Task: estimate the PBEsol result for MnFeTi₂O₆ [R3, rhombohedral].
Answer: enthalpy of formation -2.33 eV/atom

Q: What does LDA give for Sn₂Ge₃Si₇ [Cm, monoclinic]?
A: The enthalpy of formation is 0.10 eV/atom.

Q: What does PET-OMat-S (machine-learned potential) give for VMoSe3S [P3m1] (remark: doubtful: it includes the strain energy of another functional's geometry)?
A: The enthalpy of formation is -0.71 eV/atom.

Task: estimate the LDA result for CuAu-ordered Ga2AsSb [P-4m2] (Pm order with 67% unlike pairs) (remark: doubtful: it includes the strain energy of another functional's geometry).
Answer: configurational energy (R3m ordering taken as zero) -4.108 meV atom⁻¹

Q: What does PBE give for Fe₈Co₅Pd₃ [Cmm2, orthorhombic] ((001) biaxial strain, ε = +3%)?
A: The mean density of states in a window of roughly ±0.4 eV centred on E_F is 0.879 states/eV per atom, the spin polarisation of the electronic states near the Fermi level is -66.86 %, the largest on-site spin moment is 2.931 μB and the direction-averaged in-plane stress σ_ip (positive for tension) is 7.121 GPa.

Task: estimate the PW91 result for ordered Ge₀.₆₂₅Si₀.₃₇₅ [P3m1, trigonal] (under uniaxial strain of -0.5% in the [11-20] direction).
Answer: calculated E_g 0.26 eV

Q: What does HSE06 give for a sheet of gallium monoselenide?
A: The calculated E_g is 2.70 eV.

Task: estimate the vdW-DF result for LiIrIn₂ [Fm-3m, cubic].
Answer: mean density of states in a window of roughly ±0.2 eV centred on E_F 0.430 states/eV per atom, Fermi velocity averaged over the Fermi surface 8.043 10⁵ m/s, G_H 30.73 GPa, Hill Young's modulus E_H 82.65 GPa, second-order elastic constant C11 105.3 GPa and second-order elastic constant C12 80.51 GPa

Q: What does PBE give for ZrWO₅ [Pmm2, orthorhombic] (pressure: 10 GPa)?
A: The calculated E_g is 0.98 eV.

Q: What does PBEsol give for AlBN₂ [P3m1, trigonal] (under uniaxial strain of +1.2% in the [0001] direction)?
A: The average transverse strain is -0.218 %.

Task: estimate the r2SCAN result for ordered SnS₀.₅Se₁.₅ [P-3m1, trigonal] (at the lattice parameters of Mo₂SSe₃).
Answer: calculated E_g 0.00 eV

Q: What does MACE-MPA-0 (machine-learned potential) give for NaMoS₃ [Pm-3m, cubic] (pressure: 3 GPa) (remark: without LO-TO splitting)?
A: The highest Γ-point phonon frequency is 365 1/cm.

Q: What does r2SCAN+rVV10 give for AsSbSTe₂ [R3m, rhombohedral] (pressure: 2 GPa)?
A: The mean atomic volume is 26.3 Å³/atom.

Q: What does r2SCAN give for a sheet of zirconium(IV) selenide?
A: The ionization potential (IP) is 6.02 eV.

Task: estimate the PET-OMAD-S (machine-learned potential) result for Ga₆P₂AsSb₃ [Pmm2, orthorhombic].
Answer: lowest ω_opt(Γ) (< 0 if imaginary) 41.84 1/cm

Q: What does PET-MAD-S 1.6 (machine-learned potential) give for zirconium diarsenide [Pnma, orthorhombic]?
A: The mean atomic volume is 19.3 Å³/atom.
In the lab, ZrAs2 (Pnma) shows a volume of 18.87 Å³/atom (diffraction).

Task: estimate the PBEsol result for PbSrTi₂O₆ [Fm-3m, cubic].
Answer: a-axis length 7.813 Å, D_calc 6.776 g/cm^3 and average nearest-neighbor distance ⟨d_NN⟩ 2.115 Å

Q: What does PBE give for tetratantalum hafnium pentacarbide [R-3m, rhombohedral]?
A: The mean density of states in a window of roughly ±0.2 eV centred on E_F is 0.273 states/eV per atom.

Q: What does PBE give for Hf₃TiCN₃ [P4mm, tetragonal] ((110) biaxial strain, ε = -2%)?
A: The mean density of states in a window of roughly ±0.2 eV centred on E_F is 0.311 states/eV per atom, the E_strain is 18.93 meV atom⁻¹ and the direction-averaged in-plane stress σ_ip (positive for tension) is -13.75 GPa.

Task: estimate the PET-OMat-S (machine-learned potential) result for ZnNiSi₂O₆ [C2/c, monoclinic].
Answer: G_H 55.78 GPa, Hill Young's modulus E_H 138.8 GPa, Poisson's ratio (Voigt–Reuss–Hill average) 0.244, polycrystalline longitudinal sound velocity 6.361 km s⁻¹, transverse acoustic velocity v_T in polycrystalline form 3.699 km s⁻¹ and θ_D from the mean sound velocity 545.3 K

Task: estimate the PBE result for ordered InSb₀.₇₅P₀.₂₅ [P-43m, cubic].
Answer: mean atomic volume 33.8 Å³/atom

Q: What does PBE give for ScSn₂ [I4₁/amd, tetragonal]?
A: The mean density of states in a window of roughly ±0.4 eV centred on E_F is 0.499 states/eV per atom.

Q: What does GFN1-xTB (tight binding) give for ordered In₀.₄Ga₀.₆P [C2, monoclinic]?
A: The θ_D from the mean sound velocity is 335.5 K.

Q: What does PBEsol give for Heusler ZrCo₂Sn [Fm-3m, cubic]?
A: The incompressibility is 173 GPa.

Q: What does PBEsol give for SrPbZrTiO₆ [P4mm, tetragonal] (remark: doubtful)?
A: The m_h* (harmonic average over directions) is 1.614 m₀.

Q: What does HSE06@PBE give for SnPb₃Se₂Te₂ [Pm, monoclinic] (remark: doubtful: the step to a band edge, which was taken from another method's bands, may not hold here)?
A: The calculated E_g is 0.70 eV.

Task: estimate the RPBE result for PbSi₂ [Cm, monoclinic] (at the lattice parameters of SnSi₂).
Answer: mean density of states in a window of roughly ±0.4 eV centred on E_F 0.178 states/eV per atom

Q: What does MACE-MPA-0 (machine-learned potential) give for Hf₂ZrCN₂ [I4/mmm, tetragonal]?
A: The lowest ω_opt(Γ) (< 0 if imaginary) is 106.1 1/cm.

Q: What does GFN1-xTB (tight binding) give for fluorite-type nickel disilicide (under uniaxial strain of -1% in the [111] direction)?
A: The E_strain is 0.122 meV atom⁻¹ and the uniaxial stress σ (positive in tension) is -0.466 GPa.

Task: estimate the PBE result for a sheet of ordered Ga₂Se₀.₅S₂.₅ (at the lattice parameters of Sc₄SeS₅) (remark: doubtful).
Answer: ionization potential (IP) 5.97 eV

Task: estimate the PBEsol result for TiTaRuAl [P4mm].
Answer: enthalpy of formation -0.32 eV/atom

Task: estimate the EAM (force field) result for CoNiCu₂ [P3m1, trigonal] ((0001) biaxial strain, ε = -1%).
Answer: E_strain 2.479 meV atom⁻¹ and direction-averaged in-plane stress σ_ip (positive for tension) -3.542 GPa